## t-lanthanum vanadate, +3% equibiaxial strain in (100), other strain components zero
DFT-PBEsol results
computed smallest direct gap: 2.951 eV

## Ti3NbN4 (P4/mmm)
DFT-r2SCAN results
volume: 10 Å³/atom

## NbTaCo2 (P4/mmm)
SevenNet-0 (machine-learned potential) results
lowest optical phonon at the zone centre (negative if imaginary): 11.40 cm⁻¹

## Cd3STe2 (Cm)
r²SCAN+rVV10 results
hole mass (harmonic mean over directions): 0.220 m_e

## InAlAsSb (P-4m2)
DFT-HSE06 results
computed band gap: 0.8 eV

## W2Si3Ge (Amm2)
AM05 results
remark: doubtful
density of states within about 0.2 eV of the Fermi level: 0.105 states/eV per atom

## bcc strontium, +1.6% equibiaxial strain in (001), other strain components zero
DFT-PBEsol results
mean distance to the nearest neighbour: 4.094 Å
shortest distance from Sr to its first shell of neighbours: 4.094 Å
longest distance from Sr to its first shell of neighbours: 4.094 Å

## Li4In2GaAs (R-3m)
DFT-PBEsol results
energy of formation: -0.3 eV/atom

## bismuth selenide (Bi2Se3), 2D slab
DFT-PBEsol results
mean in-plane Young's modulus of the sheet: 61.94 N/m

## SiO2 (C2/c), -2.25% biaxial strain in the (001) plane
DFT-PBE results
lattice constant a: 8.751 Å
lattice constant b: 4.887 Å
density: 2.243 g/cm³
mean distance to the nearest neighbour: 1.630 Å
shortest distance from O to its first shell of neighbours: 1.624 Å
longest distance from O to its first shell of neighbours: 1.638 Å
observed: unstrained SiO2 (hexagonal): density = 2650 kg/m³ (298 K)

## SnSi5 (P3m1)
GFN1-xTB (tight binding) results
lowest optical phonon at the zone centre (negative if imaginary): 51.77 cm⁻¹

## FeNi2 (Cmmm)
DFT-PBE results
energy of formation: -0.1 eV/atom

## Al2B4N3P3 (Cm)
PBE+D4 results
density of states within about 0.4 eV of the Fermi level: 0.089 states/eV per atom

## hcp manganese, at 6 gigapascals
DFT-PBEsol results
volume: 10 Å³/atom
observed: Mn (I-43m) at ambient pressure: volume = 12.21 Å³/atom (298 K, diffraction)

## cerium nickel borocarbide (CeNi2B2C) (I4/mmm)
PET-OMat-S (machine-learned potential) results
energy of formation: -0.5 eV/atom

## Cd2PI (P3m1), +3% uniaxial strain along [11-20]
DFT-PBEsol results
volume: 31 Å³/atom